Formula & Space group & System & expt. & Theory & Remark & Result \\
\hline
monoclinic Mg$_{3}$Rh$_{2}$Zn$_{4}$(100) slab & C2/m & 12.5 Å slab & - & r2SCAN & - & density of states within about 0.2 eV of the Fermi level 0.317 states/eV per atom \\
tetragonal AgAuGa$_{2}$Se$_{4}$ & I$\bar{4}$ & Cd dopant on a Ga site (Cd$_{\mathrm{Ga}}$) (site 1 of 2), 1 out of 10 & - & HSE06 & - & substitution energy 1.1 eV \\
rhombohedral MgCu$_{2}$Se$_{2}$(11$\bar{2}$0) slab & R$\bar{3}$m & 11.7 Å slab & - & MACE-MPA-0 (machine-learned potential) & - & surface energy 0.4 J/m² \\
monoclinic La$_{2}$AgAs$_{2}$S & C2/m & - & - & HSE06 & - & volume 25 Å³ per atom \\
monoclinic Sc$_{10}$Sb$_{5}$As$_{3}$Se$_{2}$ & Pm & - & - & PET-OMAD-S (machine-learned potential) & - & bulk modulus 76 GPa \\
rhombohedral CdAlSbSe & R3m & - & - & PBEsol & - & formation energy -0.4 eV per atom \\
tetragonal ordered ZrCuGe$_{0.5}$Si$_{0.5}$Sb & P$\bar{4}$m2 & neutral antisite Zr on the Ge sublattice (Zr$_{\mathrm{Ge}}$), 32-atom cell, chemical potentials of the pure elements & - & LDA & doubtful: it includes the strain energy of another functional's geometry & formation energy 1.8 eV \\
rhombohedral Al$_{8}$C$_{3}$N$_{4}$ & R$\bar{3}$m & Be dopant on an Al site (Be$_{\mathrm{Al}}$) (next to 3 C), 1 out of 24 & - & r2SCAN & - & density of states within about 0.4 eV of the Fermi level 0.108 states/eV per atom \\
monoclinic BeZn$_{3}$SeTe$_{3}$(010) slab & Cm & 4.1 Å slab & - & PBEsol+D3(BJ) & - & calculated band gap 3.2 eV \\
tetragonal BaRhPtIn$_{2}$(100) slab & P4/nmm & 9.3 Å slab & - & PET-OMat-S (machine-learned potential) & - & surface energy 0.7 J/m² \\
monoclinic ordered Sn$_{0.5}$Ge$_{0.5}$Te(010) slab & Cm & 10.7 Å slab & - & r2SCAN & - & calculated smallest direct gap 0.785 eV \\
monoclinic FrAgF$_{5}$(100) slab & C2/m & 4.4 Å slab & - & HISS & - & calculated band gap 0.0 eV \\
tetragonal MgLaSi$_{2}$ & I4$_{1}$/amd & Zr dopant on a La site (Zr$_{\mathrm{La}}$), 1 out of 8 & - & HSE06 & - & density of states within about 0.4 eV of the Fermi level 0.223 states/eV per atom \\
tetragonal Ba$_{2}$IrCuO$_{6}$ & I4/m & Sr dopant on a Ba site (Sr$_{\mathrm{Ba}}$), 1 out of 6 & - & HSE06 & not the ground state & net spin moment of the cell 12 μB; largest spin moment on one atom 1.422 μB \\
FeAl & Pm-3m & - & ordered moment 0 μB (for Fe) & HSEsol & - & density of states within about 0.4 eV of the Fermi level 0.735 states/eV per atom; spin polarisation near the Fermi level -81.98 %; largest spin moment on one atom 0.949 μB \\
Ag3AsS4 & Pmn21 & (100) surface, 7.7 Å film & - & HISS & - & electron affinity 3.7 eV \\
orthorhombic Sc$_{2}$S$_{3}$ & Fddd & Ru dopant on a Sc site (Ru$_{\mathrm{Sc}}$) (site 2 of 2), 1 out of 16 & - & r²SCAN+D3(BJ)-ATM & - & substitution energy 5.7 eV \\
cubic Pd$_{4}$Al(001) slab & P2$_{1}$3 & 13.2 Å slab & - & HSE06 & - & calculated band gap 0.0 eV \\
orthorhombic Sc$_{4}$AlInN$_{6}$ & Cmmm & - & - & HSE06 & - & volume 11 Å³ per atom \\
Ti6Ta2Mo & P-3 & (11-20) surface, 15.7 Å film & - & HSE06 & doubtful: it includes the strain energy of another functional's geometry & surface energy 2.4 J/m² \\
hexagonal Zr$_{3}$Pt$_{2}$PdZn$_{3}$(10$\bar{1}$0) slab & P$\bar{6}$2m & 6.2 Å slab & - & MACE-MPA-0 (machine-learned potential) & - & surface energy 1.8 J/m² \\
monoclinic ordered Si$_{0.25}$Ge$_{0.75}$C & Cm & Sb dopant on a Si site (Sb$_{\mathrm{Si}}$), dopant: Sb, 25% & - & r2SCAN & - & lattice constant a 11.95 Å; lattice constant b 3.229 Å; lattice constant c 5.579 Å; mean distance from the doped site to its 4 nearest neighbours 2.107 Å; change in volume per atom 3.362 % \\
Sr12SiGe3O4 & Pm & - & - & r2SCAN & - & mean distance from Si to its 8 nearest neighbours 3.377 Å; mean distance from Ge to its 8 nearest neighbours 3.381 Å \\
Mn2CoSb & F-43m & neutral Sb vacancy, 32-atom cell & - & PBEsol & doubtful & density of states within about 0.4 eV of the Fermi level 0.731 states/eV per atom; spin polarisation near the Fermi level 24.37 %; net spin moment of the cell 22.41 μB; largest spin moment on one atom 3.394 μB \\
Zr3VIn2C2 & P3m1 & (11-20) surface, 8.1 Å film & - & HSE06 & doubtful: it includes the strain energy of another functional's geometry & surface energy 2.0 J/m² \\
rhombohedral Y$_{2}$CS & R$\bar{3}$m & neutral interstitial S (S$_{\mathrm{i}}$), 28-atom supercell & - & HISS & - & calculated widest gap near the Fermi level 1.030 eV; calculated gap between filled and empty levels 1.030 eV \\
orthorhombic NbV$_{2}$W$_{3}$Mo$_{6}$(010) slab & Cmmm & 4.7 Å slab & - & r²SCAN+SOC & - & work function 4.0 eV \\
tetragonal LaRhP & I4$_{1}$md & Sr dopant on a La site (Sr$_{\mathrm{La}}$), 1 out of 10 & - & HISS & - & density of states within about 0.4 eV of the Fermi level 0.384 states/eV per atom \\
hexagonal ZrZn$_{3}$ & P6$_{3}$/mmc & neutral Zr vacancy (V$_{\mathrm{Zr}}$), 24-atom supercell & - & LDA & - & density of states within about 0.4 eV of the Fermi level 0.440 states/eV per atom \\
GeSb2Te4 & R3m & Cu substituting for Ge, 1 in 4 & - & LDA & - & calculated widest gap near the Fermi level 0.395 eV; calculated gap between filled and empty levels 0.000 eV \\
monoclinic Ba$_{3}$Au$_{4}$Cu$_{2}$(001) slab & C2/m & 8.7 Å slab & - & r²SCAN+SOC & doubtful: it includes the strain energy of another functional's geometry & surface energy 0.5 J/m² \\
cubic Cs$_{3}$IrH$_{6}$(110) slab & Fm$\bar{3}$m & 12.7 Å slab & - & PBEsol & - & electron affinity 1.4 eV \\